DFT results

Task: estimate the vdW-DF-cx result for ZrRhPdAu (Pmmm, No. 47).
Answer: cell volume per atom 16.1 Å³/atom

Task: estimate the HISS result for MoSiGe (P3212) (+0.75% biaxial strain in the (0001) plane).
Answer: cell volume per atom 13.9 Å³/atom

Q: What does EAM (force field) give for Cu3Co (R-3m)?
A: The cell volume per atom is 12.2 Å³/atom.

Q: What does PET-OMAD-S (machine-learned potential) give for In<sub>3</sub>Ga<sub>2</sub>B<sub>2</sub>P<sub>7</sub> (R3m, No. 160)?
A: The cell volume per atom is 19.7 Å³/atom.

Task: estimate the r2SCAN result for GaScAl<sub>2</sub>N<sub>4</sub> (Cm, No. 8).
Answer: cell volume per atom 9.4 Å³/atom

Q: What does PET-OMat-S+D3(BJ) (machine-learned potential) give for NaLi<sub>2</sub>ScP<sub>2</sub> (P-3m1, No. 164)?
A: The cell volume per atom is 15.4 Å³/atom.

Task: estimate the OFR2 result for InGeSb (P63mc).
Answer: cell volume per atom 25.8 Å³/atom

Q: What does PET-OMat-S (machine-learned potential) give for YIn2S3 (P-3m1)?
A: The cell volume per atom is 25.2 Å³/atom.

Q: What does HSE06 give for BeCuAuSiSe<sub>4</sub> (I-4, No. 82)?
A: The cell volume per atom is 21.0 Å³/atom.

Task: estimate the PBEsol result for LiYF4 (P4/mmm).
Answer: cell volume per atom 12.0 Å³/atom
Measurements on LiYF4 (I41/a) find a volume of 11.93 Å³/atom (diffraction).

Q: What does PBEsol give for Ti<sub>4</sub>N (Pm-3m, No. 221)?
A: The cell volume per atom is 14.0 Å³/atom.

Q: What does r²SCAN+rVV10 give for Mn<sub>6</sub>N (P-31m, No. 162) ((0001) plane strained biaxially by -0.8%)?
A: The cell volume per atom is 9.6 Å³/atom.

Task: estimate the LDA result for GaB3P4 (Cm).
Answer: cell volume per atom 13.4 Å³/atom

Task: estimate the r2SCAN result for K<sub>3</sub>HF<sub>2</sub> (P-3m1, No. 164).
Answer: cell volume per atom 19.8 Å³/atom

Q: What does HSE12 give for Nb<sub>6</sub>IrAl (Pm-3, No. 200)?
A: The cell volume per atom is 16.9 Å³/atom.

Task: estimate the LDA result for HfZrPtSe<sub>6</sub> (P3m1, No. 156) ((0001) plane strained biaxially by -1%).
Answer: cell volume per atom 21.9 Å³/atom

Q: What does HISS give for Ti<sub>2</sub>Ni (I4/mmm, No. 139) ((001) plane strained biaxially by +1.2%)?
A: The cell volume per atom is 14.4 Å³/atom.
As measured, unstrained Ti2Ni (Fd-3m) has a volume of 14.94 Å³/atom (diffraction).

Task: estimate the r2SCAN result for Ta2PdAuAl2 (C2/m).
Answer: cell volume per atom 15.8 Å³/atom

Task: estimate the PBEsol result for Ag<sub>2</sub>SnSSe<sub>2</sub> (Cmc2<sub>1</sub>, No. 36).
Answer: cell volume per atom 25.7 Å³/atom

Q: What does rVV10 give for Ge<sub>2</sub>P<sub>2</sub>Te<sub>5</sub> (P-3m1, No. 164)?
A: The cell volume per atom is 27.7 Å³/atom.

Q: What does PBEsol give for Ru<sub>2</sub>CuZn (P4mm, No. 99)?
A: The cell volume per atom is 12.9 Å³/atom.

Q: What does r2SCAN give for KGdTe<sub>2</sub> (R-3m, No. 166) (+0.8% [0001] uniaxial strain)?
A: The cell volume per atom is 36.5 Å³/atom.
Measurements on unstrained KGdTe2 (R-3m) find a volume of 35.66 Å³/atom (diffraction).

Q: What does MS1 give for ZrW2Si6 (C222)?
A: The cell volume per atom is 14.3 Å³/atom.

Task: estimate the r2SCAN result for In<sub>2</sub>P<sub>2</sub>S<sub>2</sub>Te<sub>5</sub>Se (P1, No. 1) (+0.5% [010] uniaxial strain).
Answer: cell volume per atom 32.8 Å³/atom